Simulation summary

formula & space group & case & theory & remark & result & experiment \\
\hline
ordered Mg$_{0.2}$Zn$_{0.8}$S$_{0.2}$Se$_{0.8}$ & I$\bar{4}$m2, #119 & same cell size and shape as CdZn$_{4}$SSe$_{4}$ & HSE06 & - & minimum optical phonon frequency ω$_{min}$ at the Γ point (imaginary modes negative) 50.54 1/cm & - \\
HfIn3N4 & Pm-3m & +0.8% biaxial strain in the (110) plane & HSE06 & without LO-TO splitting & maximum zone-center phonon frequency (no LO-TO splitting) 494 1/cm & - \\
Hf$_{2}$ZrVN$_{4}$ & Pmm2, #25 & - & TM & - & DOS near E$_{F}$ (about ±0.2 eV) 0.454 states/eV per atom & - \\
hexagonal WC & P$\bar{6}$m2, #187 & ε$_{biax}$ = -3% in the (11$\bar{2}$0) plane & HSE06 & - & DOS near E$_{F}$ (about ±0.2 eV) 0.099 states/eV per atom; E(ε) − E(0) 61.09 meV atom⁻¹; half-trace of the in-plane stress tensor (compression negative) -31.26 GPa & - \\
RbNaO & R-3m & - & TPSS & doubtful: it relaxed to a cell whose proportions differ from the given one's by over 8% & formation enthalpy -1.05 eV atom⁻¹ & - \\
BaS3 & P-421m & - & PBEsol & - & calculated minimum direct energy gap 1.338 eV & BaS3 (P-421m): optical gap 2.6 eV (give or take 0.1, at room temperature, from a Tauc plot of transmittance, on a polycrystalline film) \\
K2LiSb & F-43m & - & MACE-MPA-0+D3(BJ) (machine-learned potential) & doubtful: the cell is unstable against strain in DFT & K$_{0}$ 25 GPa & - \\
VMoS$_{2}$Se$_{2}$ & P$\bar{6}$m2, #187 & - & HSE06 & doubtful: it includes the strain energy of another functional's geometry & formation enthalpy -0.88 eV atom⁻¹ & - \\
Be2Zn4S2TeSe3 & C2 & - & r2SCAN+D3(BJ) & - & average electron effective mass 0.20 m_0 & - \\
ordered In$_{0.4}$Ga$_{0.4}$Al$_{0.2}$As & I$\bar{4}$m2, #119 & - & PBEsol & - & formation enthalpy -0.27 eV atom⁻¹ & - \\
ordered InP$_{0.4}$As$_{0.6}$ & I$\bar{4}$m2, #119 & - & r2SCAN & - & formation enthalpy -0.38 eV atom⁻¹ & - \\
L10 MnPd & P4/mmm & -0.5% biaxial strain in the (001) plane & r2SCAN & - & net magnetic moment μ 0.00 μ_B/atom & - \\